| Formula | Symmetry | System | Theory | Work function [eV] | lab value |
|---|---|---|---|---|---|
| vanadium technetium silicide (VTcSi4) | P2_1/m | (100) face | DFT (r2SCAN) | 5.03 | - |
| Pt5Cu | I4/mmm | (116) surface | DFT-PBEsol | 5.63 | - |
| V-Re compound V2Re | I4/mmm | (102) face | DFT (r2SCAN) | 4.43 | - |
| Sr5NiCu4 | Cmcm | (041) surface, no spin | DFT (r2SCAN) | 2.43 | - |
| MoSi2CN3 | Pnma | (100) surface | DFT (r2SCAN) | 5.92 | - |
| CrB-type BNb(001) slab | - | - | DFT (r2SCAN) | 3.41 | BNb (Cmcm): work function 3.58 eV (extrapolated to 0 K from linear high-temperature dependence) |
| MnP-type IrSi(010) slab | Pnma | - | DFT (r2SCAN) | 4.93 | IrSi (Pnma): work function 5.08 eV (photoemission in UHV) |
| gold bismuth antimonide (Au5Bi2Sb4) | C2/c | (102) face | r²SCAN+D4 | 4.52 | - |
| Mn-Fe-Ga compound MnFe3Ga | P2_1/m | (011) face | DFT (r2SCAN) | 3.95 | - |
| Cu4Te5Se | Pmmn | (010) surface | DFT (r2SCAN) | 4.69 | - |
| Cu3P | P63/mmc | (10-11) surface | r²SCAN+rVV10 | 4.82 | Cu3P (P63cm): work function 5.2 eV (photoelectron yield spectroscopy) |
| Ti-Ta-Mo compound TiTaMo4 | P4/mmm | (111) face | DFT (r2SCAN) | 4.14 | - |
| titanium niobium nitride (Ti7Nb2N9) | R-3m | (01-18) face | DFT (r2SCAN) | 3.36 | - |
| platinum rhodium silicide (Pt2RhSi) | Cmcm | (021) face | DFT (r2SCAN) | 4.87 | - |
| titanium antimonide (TiSb2) | I4/mcm | (101) face | r²SCAN+rVV10 | 4.37 | - |
| Y-Pd-Au-Hg compound YPd4AuHg | Cmmm | (010) face | DFT (r2SCAN) | 4.50 | - |
| Pd-Al compound Pd4Al | I4/m | (001) face | DFT (r2SCAN) | 4.71 | - |
| Ge2Mo3Si4(031) slab | Immm | - | DFT (r2SCAN) | 5.03 | - |
| TiGe | Pnma | (110) surface | DFT (r2SCAN) | 4.05 | - |
| cesium scandium sulfide (Cs2Sc6S9) | P-31m | (0001) face | DFT (r2SCAN) | 1.32 | - |
| praseodymium iron germanide (PrFeGe2) | P-1 | (001) face | DFT (r2SCAN) | 4.43 | - |
| Ti-Ga compound Ti5Ga2 | P2_1/m | (31-1) face | DFT-PBEsol | 3.99 | - |
| Sm-Os-Be compound Sm6Os5Be7 | P6_3/mcm | (10-10) face | DFT (r2SCAN) | 3.23 | - |
| copper gold silicide (Cu5Au4Si) | Cmmm | (100) face | DFT (r2SCAN) | 4.85 | - |
| samarium gold silicide (SmAu4Si2) | Cmmm | (151) face | DFT (r2SCAN) | 4.55 | - |
| cobalt gallium antimonide (Co9Ga8Sb2) | I4/mmm | (001) face | DFT (r2SCAN) | 4.38 | - |
| β-CuGaO2(100) slab | - | - | r²SCAN+rVV10 | 4.88 | - |
| cesium palladium platinum silicide (CsPd2Pt4Si4) | I4/mmm | (001) face | DFT (r2SCAN) | 1.03 | - |
| ZrGeSi | I41/amd | (114) surface | DFT (r2SCAN) | 4.14 | - |
| Sc2CuAs | Cmcm | (111) surface | DFT (r2SCAN) | 3.82 | - |
| calcium tungsten oxide (Ca9W2O9) | P4/nmm | (001) face | DFT (r2SCAN) | 0.99 | - |
| lanthanum copper antimonide (LaCuSb2) | P4/nmm | (112) face | DFT (r2SCAN) | 4.11 | - |